Calculated properties

PBEsol predicts that Ag in Fm-3m (at 4.5 GPa) has a phonon-limited resistivity at 300 K of 1 μΩ cm. Measurements on Ag (Fm-3m) at ambient pressure find a resistivity of 1.59 μΩ cm (bulk).
r2SCAN gives MgSc in Pm-3m (on the lattice of MgLa) a phonon-limited resistivity at 300 K of 39 μΩ cm.
r2SCAN predicts that TiTaW₂ in P4/mmm, #123 has a phonon-limited resistivity at 300 K of 14 μΩ cm.
PBEsol gives AgCuIn₂ in P3̄m1, #164 a phonon-limited resistivity at 300 K of 8 μΩ cm.
r2SCAN predicts that Li₂F in P3̄m1, #164 has a phonon-limited resistivity at 300 K of 8 μΩ cm.
PBEsol gives PdAuSnSb in P3m1, #156 a phonon-limited resistivity at 300 K of 15 μΩ cm.
r2SCAN predicts that K in Im3̄m, #229 (-1.6% (110) biaxial strain) has a phonon-limited resistivity at 300 K of 3 μΩ cm. In experiments on unstrained K (Im-3m), the resistivity is 7.2 μΩ cm (295 K, residual resistivity subtracted).
PBEsol gives rock-salt HfN in Fm-3m (-3.6% biaxial strain in the (110) plane, other dimensions held) a phonon-limited resistivity at 300 K of 8 μΩ cm. When unstrained HfN (Fm-3m) is measured, the resistivity is 32 μΩ cm (300 K).
PBEsol predicts that Hf2CP in P-3m1 has a phonon-limited resistivity at 300 K of 84 μΩ cm.
r2SCAN predicts that fluorite-type LuH₂ in Fm3̄m, #225 (at a pressure of 8 GPa) has a phonon-limited resistivity at 300 K of 12 μΩ cm. In experiments on LuH2 (cubic fluorite, Fm-3m) at ambient pressure, the resistivity is 9.3 μΩ cm (295 K, four-probe resistivity).
PBEsol predicts that rock-salt InTe (-3% (111) biaxial strain) has a phonon-limited resistivity at 300 K of 17 μΩ cm.
PBEsol predicts that TiOs in Pm-3m (on the lattice of HfOs) has a phonon-limited resistivity at 300 K of 8 μΩ cm.
PBEsol gives NiSi2 in Fm-3m (at 15 GPa) a phonon-limited resistivity at 300 K of 11 μΩ cm. In experiments on NiSi2 (Fm-3m) at ambient pressure, the resistivity is 50 μΩ cm.
r2SCAN predicts that TaW₇ in Im3̄m, #229 has a phonon-limited resistivity at 300 K of 4 μΩ cm.
PBEsol gives rock-salt HfC ([001] axis strained by +3%, remaining dimensions unchanged) a phonon-limited resistivity at 300 K of 15 μΩ cm. Experiment gives unstrained HfC (Fm-3m) a resistivity of 37 μΩ cm (295 K, handbook value).
PBEsol predicts that rock-salt NbC in Fm-3m (at 6 GPa) has a phonon-limited resistivity at 300 K of 16 μΩ cm. Experimentally, NbC (Fm-3m) at ambient pressure has a resistivity of 19 μΩ cm.
PBEsol predicts that TiTaN2 in P-3m1 has a phonon-limited resistivity at 300 K of 23 μΩ cm.
r2SCAN predicts that NbMoCSi in P3m1, #156 (remark: doubtful) has a phonon-limited resistivity at 300 K of 133 μΩ cm.
r2SCAN gives AuCu3-type YIn₃ (in the unit cell of YSn₃) a phonon-limited resistivity at 300 K of 16 μΩ cm. When unstrained YIn3 (Pm-3m) is measured, the resistivity is 8 μΩ cm (single crystal, 295 K, four-wire resistance).
PBEsol predicts that B2 YZn in Pm3̄m, #221 (+1% (001) biaxial strain) has a phonon-limited resistivity at 300 K of 65 μΩ cm. Measurements on unstrained YZn (β' (ordered beta-brass type), Pm-3m) find a resistivity of 30 μΩ cm (single crystal, 298 K, approximate value).
PBEsol gives YB2 in P6/mmm (on the lattice of LuB2) a phonon-limited resistivity at 300 K of 12 μΩ cm. Experiment gives unstrained YB2 (P6/mmm) a resistivity of 39 μΩ cm (300 K).
PBEsol predicts that hexagonal close-packed Zr ((0001) in-plane biaxial strain of +2%, no out-of-plane cell relaxation) has a phonon-limited resistivity at 300 K of 51 μΩ cm. Measurements on unstrained Zr (α, hcp, P63/mmc) find a resistivity of 41 μΩ cm (298 K).
PBEsol gives hcp Mg in P63/mmc (at 8 GPa) a phonon-limited resistivity at 300 K of 3 μΩ cm. Experimentally, Mg (hcp, P63/mmc) at ambient pressure has a resistivity of 4.46 μΩ cm (273 to 293 K).
PBEsol predicts that AgCuAl in F4̄3m, #216 has a phonon-limited resistivity at 300 K of 6 μΩ cm.